Computed values

C10H6N4O4 in Fmmm, at 0.5 GPa; vdW-DF3-opt1; volume per atom 9.0 Å³/atom [expt.: C10H6N4O4 (Fmmm) at ambient pressure: volume 9.86 Å³/atom (293 K, diffraction)]
Fe3Al (triiron aluminide) in Fm-3m, (111) in-plane biaxial strain of +2%; r2SCAN meta-GGA (remark: doubtful); volume per atom 12.4 Å³/atom
C4MoSi2W in P3m1; r2SCAN-L; volume per atom 11.5 Å³/atom
Ag8InSn2 in C2/m; r2SCAN meta-GGA; volume per atom 19.0 Å³/atom
Bi2CuGe in I-42d; GGA-PBEsol; volume per atom 29.2 Å³/atom
C2HfSiTi3 in Cmcm; r2SCAN meta-GGA; volume per atom 13.4 Å³/atom
PtZn3 in I4/mmm; OFR2; volume per atom 13.8 Å³/atom
Mg5SSeTe3 in R3m; HSE06 hybrid DFT; volume per atom 29.7 Å³/atom
ilmenite zinc metastannate, -1% [0001] uniaxial strain; PET-OMat-S+D3(BJ) (machine-learned potential); volume per atom 11.6 Å³/atom
RhIn3 in P42/mnm, +0.75% biaxial strain in the (110) plane; GGA-PBEsol; volume per atom 21.9 Å³/atom
CsIO3 (cesium iodate) in R3m, (0001) in-plane biaxial strain of -2.4%; BLYP; volume per atom 22.5 Å³/atom [expt.: unstrained CsIO3 (R3m): volume 20.37 Å³/atom (296 K, diffraction)]
CdPb5Te6 in P-3m1, at 2 GPa; GFN1-xTB (tight binding); volume per atom 29.3 Å³/atom
CoFe3Mn3Pt in P4mm; GGA-PBEsol (remark: doubtful); volume per atom 11.1 Å³/atom
KRbCu2C4 in P4/mmm; r2SCAN meta-GGA; volume per atom 23.7 Å³/atom
Ag2AlSScTe3 in P1; MACE-MPA-0 (machine-learned potential); volume per atom 30.5 Å³/atom
Al4Co5Fe in P4/mmm, at 5 GPa; GGA-PBEsol; volume per atom 11.0 Å³/atom
MgSe2 in P6_3/mmc; r2SCAN+D3(BJ) (remark: doubtful: the cell's symmetry or starting geometry may have kept it from a lower structure); volume per atom 22.4 Å³/atom
Cu12SnZn3 in P4/mmm; r2SCAN meta-GGA; volume per atom 12.5 Å³/atom
CoGeV in Pnma, (001) in-plane biaxial strain of -2.4%; MACE-MPA-0 (machine-learned potential); volume per atom 12.6 Å³/atom
Al2Cd2Y in I4/mmm; PBEsol+SOC; volume per atom 21.1 Å³/atom
AuS3Ta in Cmcm, at 4 GPa; r2SCAN meta-GGA; volume per atom 17.9 Å³/atom
eta-AuSn4 in Ccce, +3.6% [100] uniaxial strain; GGA-PBEsol; volume per atom 25.2 Å³/atom [expt.: unstrained AuSn4 (Aea2): volume 24.84 Å³/atom (diffraction)]
Ge2Nb3SiTi3 in P-62m; rSCAN; volume per atom 16.3 Å³/atom
Au3Co3Fe in R3m; EAM (force field); volume per atom 13.8 Å³/atom